DFT results

We ran DFT (r2SCAN) on a neutral Ca self-interstitial in triclinic Ca9In4N (P-1) (supercell of 28 atoms) and found that its displacement d_max of the most displaced host atom is 0.893 Å. When Pb at the Ti position (next to 3 C) in trigonal Ti4Ga2CN (P-3m1) (on 1 of 16 sublattice sites) is calculated with DFT (r2SCAN), the mean density of states in a window of roughly ±0.4 eV centred on EF is 0.405 states/eV per atom. We ran DFT (PBEsol) on a neutral Ni vacancy (next to 5 Co and 7 Ni) in Co7Ni5 (Pmm2) (36-atom cell) and found that its mean density of states in a window of roughly ±0.4 eV centred on EF is 1.161 states/eV per atom, its spin polarization near EF is -62.60 %, its net spin magnetic moment per cell is 43.71 Bohr magnetons and its maximum local spin moment is 1.762 Bohr magnetons. When a neutral Cu vacancy (next to 4 Cu, 4 Pd and 4 Pt) in tetragonal Pt2PdCu3 (P4/mmm) (supercell of 54 atoms) is calculated with DFT (r2SCAN), the mean outward relaxation of the nearest neighbours around the defect is -0.030 Å and the displacement d_max of the most displaced host atom is 0.072 Å. We ran DFT (r2SCAN) on neutral Y on the Ca site in cubic CaYAgIn (F-43m) (32 atoms per supercell, pure elements as reference) and found that its ΔEf is -0.26 eV. When the (100) surface of monoclinic ordered PbS0.6Se0.4 (C2/m) (film thickness 12.2 Å) is calculated with EV93, the electron affinity (EA) is 3.26 eV. We ran HSE06+D3(BJ) on Cl substituting for S (site 1 of 3) in WMo3S3Se5 (Pm) (1 in 6) and found that its calculated widest DOS gap near the Fermi level EF is 0.820 eV and its calculated energy gap between occupied and unoccupied states is 0.000 eV. When the (0001) surface of Mn2PtNi9 (P-3m1) (18.4 Å film) is calculated with DFT (r2SCAN) (remark: doubtful: it includes the strain energy of another functional's geometry), the surface energy per unit area is 2.09 J/m². When a neutral F vacancy (site 1 of 4) in tetragonal barium tetrafluorobromate (I-4) (supercell of 44 atoms) is calculated with hybrid DFT (HSE06) (remark: doubtful), the calculated widest DOS gap near the Fermi level EF is 2.762 eV. We ran DFT (r2SCAN) on Y2RhNi3Ga4 (C222) and found that its mean density of states in a window of roughly ±0.4 eV centred on EF is 0.578 states/eV per atom. We ran DFT (r2SCAN) on tetragonal CsRbCa2Bi2 (P4mm) and found that its lattice parameter a is 5.495 Å and its cell parameter along the c axis is 8.826 Å. We ran DFT (r2SCAN) on Cr3Si (Pm-3n) and found that its atomic volume is 11.2 Å³/atom. When it is measured, the volume is 11.81 Å³/atom (diffraction).